Computed values

TiFeCoSi (titanium iron cobalt silicide) [F-43m] (keeping the CrFeCoSi lattice) was studied in BLYP, where its magnetic moment equals 0.24 Bohr magnetons per atom. As measured, unstrained TiFeCoSi (F-43m) has a saturation moment per atom of 0.3108 μB (magnetometry).
B2PSb [R3m] (+4.5% biaxial strain in the (0001) plane) was studied in r2SCAN meta-GGA (remark: without LO-TO splitting), where its highest Γ-point phonon frequency equals 739 cm⁻¹.